1. B1 chromium(III) nitride: r²SCAN (remark: not the ground state) density of states within about 0.4 eV of the Fermi level 0.294 states/eV per atom, spin polarisation near the Fermi level 67.65 %, largest spin moment on one atom 2.870 μB [measured: ordered moment = 2.4 μB (for Cr, in the orthorhombic phase below the Néel point, by neutron diffraction)]
2. GdScO3 (P-3m1), 2 + 2 superlattice: MACE-MPA-0 (machine-learned potential) bulk modulus 149 GPa
3. tantalum(III) nitride (I41md): GGA-PBE density 14.79 g/cm³, mean distance to the nearest neighbour 2.227 Å, lattice constant a 2.917 Å, lattice constant c 10.29 Å, mean distance from Ta to its 6 nearest neighbours 2.240 Å [measured: TaN (phase not stated): density = 13800 kg/m³]
4. NaAsSe2 (Cm): GW (G₀W₀@PBE) theoretical band gap 1.21 eV [measured: NaAsSe2 (Pc): band gap = 1.75 eV (powder, optical absorption edge)]
5. Au2PdPt (P-6m2), 1:1 superlattice: EAM (force field) shear modulus (Hill average) 37.31 GPa, Young's modulus (Hill average) 105.1 GPa, elastic constant C11 247.9 GPa, elastic constant C12 175.2 GPa, elastic constant C13 148.4 GPa, elastic constant C33 273.2 GPa
6. MoSeTe, sheet, two layers, parallel, Se over a hollow: PBE+D3(BJ) lattice constant a 3.393 Å, mean distance to the nearest neighbour 2.599 Å, height between the outermost atoms 10.13 Å, spacing of the two layers' centres 6.638 Å
7. moly disulfide, 2D sheet, bilayer, parallel stacking, S over S: LDA ionization potential 5.77 eV
8. InGaSe2, sheet: HSE theoretical smallest direct gap 2.522 eV